DFT results

Calculations on Cu<sub>3</sub>DyS<sub>3</sub> (No. 148) (temperature: 300, doping: 20) with r2SCAN yield a complexity factor N<sub>v</sub>*K* at a hole doping level of 10²⁰ cm⁻³ and T = 300 K of 2.2, a p-type power factor maximised over carrier concentration at 300 K for a 10 fs scattering time of 7.8 μW/(cm K²), a maximum p-type power factor along the best axis at 300 K (τ = 10 fs) of 11.4 μW/(cm K²) and a peak σS² along the most favourable axis relative to σS² along the least favourable axis at equal p-type doping (300 K) of 1.3.

Calculations on argutite (GeO<sub>2</sub>) with HSE06 yield a computed bandgap energy of 3.82 eV. Measurements on it find a band gap of 4.6 eV (rutile, single crystal, spectroscopic ellipsometry).

Calculations on the (001) surface of PtSbI (Pmmn) (slab: large) with the study of adsorption in HSE06+D4 (starting from r2SCAN+rVV10's structures) yield an adsorption energy E<sub>ads</sub> of CO calculated using HSE06 with the D4 dispersion correction of -0.16 eV.

Calculations on Ge<sub>5</sub>Se<sub>4</sub>Te (No. 8) with G0W0 with spin-orbit coupling yield a computed bandgap energy of 0.58 eV.